Calculations on Nb<sub>7</sub>Hf<sub>2</sub>C<sub>6</sub> [P1, #1] with r²SCAN yield an enthalpy of formation of -0.8 eV per atom.
With PET-OMAD-S (machine-learned potential), we obtain for AlPdCl<sub>6</sub> [P-1, #2] a G<sub>H</sub> of 23.20 GPa, a modulus of elasticity (Hill average) of 57.48 GPa, a polycrystalline Poisson's ratio ν (Hill average) of 0.239, a longitudinal sound velocity v<sub>l</sub> (polycrystalline) of 4.382 km/s, a polycrystalline transverse sound velocity of 2.567 km/s and a Debye temperature from elastic wave velocities of 310.1 K.
With DFT-LDA, we obtain for TaSe<sub>2</sub> [R-3m, #166] an average DOS within approximately ±0.2 eV of the Fermi level of 0.575 states/eV per atom.
When unstrained MnB2 (P6/mmm) is measured, the volume is 7.93 Å³/atom (diffraction). Calculations on MnB2 [P6/mmm] (+1.2% uniaxial strain along [0001]) with MACE-MPA-0 (machine-learned potential) yield an atomic volume of 7 Å³/atom.
Calculations on ordered Hf<sub>0.5</sub>Zr<sub>0.5</sub>Fe<sub>2</sub> [F-43m, #216] with HSE yield a magnetic moment per atom of 1.3 μB per atom.
Calculations on Nb4W2CoNi [R-3m] with DFT-LDA yield a magnetic moment per atom of 0.1 μB per atom.
With PBEsol+SOC, we obtain for fluorite-type AmO<sub>2</sub> (+0.75% equibiaxial strain in (001)) a magnetic moment per atom of 1.6 μB per atom.
With GGA-PBEsol, we obtain for ordered Sr<sub>0.5</sub>Ca<sub>0.5</sub>RuO<sub>3</sub> [P4/mmm, #123] (cell parameters taken from SrCaSn<sub>2</sub>O<sub>6</sub>) an optical reflectance for 589 nm light of 19.62 %, a 589 nm refractive index of 2.154, an extinction coefficient k at 589 nm of 0.878, a 193 nm refractive index of 1.682 and an extinction coefficient k at 193 nm of 1.291.
Calculations on Sn3SiS4Se4 [P2/m] (+0.75% biaxial strain in the (100) plane) with rev-vdW-DF2 yield a computed minimum direct band gap of 0.817 eV.
Calculations on Ga<sub>2</sub>CuPS<sub>2</sub> [I-4m2, #119] with SCAN yield a computed minimum direct band gap of 0.738 eV.
Calculations on NiOBr [Pmmn] with rVV10 yield a magnetic moment per atom of 0.3 μB per atom.
With PET-OMat-S (machine-learned potential), we obtain for rutile SnO<sub>2</sub> (+0.75% shear deformation between [110] and [001]) an elastic strain energy of 0.200 meV atom⁻¹ and a shear stress τ of 0.658 GPa.
Calculations on La<sub>3</sub>AsS<sub>3</sub> [P2<sub>1</sub>/m, #11] (uniaxial strain ε = -0.8% along [001]) with SCAN0 yield a computed VBM–CBM gap of 1.7 eV.
Calculations on Mo<sub>2</sub>Cr<sub>4</sub>Nb [R-3m, #166] (cell parameters taken from VCr<sub>4</sub>Mo<sub>2</sub>) with SG4 yield a computed VBM–CBM gap of 0.0 eV.
With HSE, we obtain for Ga<sub>2</sub>Mg<sub>3</sub>O<sub>6</sub> [R3m, #160] a computed minimum direct band gap of 4.393 eV, a G<sub>H</sub> of 52.95 GPa, a modulus of elasticity (Hill average) of 143.2 GPa, a C11 of 239.2 GPa, a C12 of 157.1 GPa and a C13 of 98.78 GPa.
With TASK, we obtain for ordered CuIn<sub>0.5</sub>Ga<sub>0.5</sub>S<sub>2</sub> [I-42m, #121] (at 4.5 GPa) a hole effective mass m<sub>h</sub>* harmonically averaged over directions of 0.516 m0.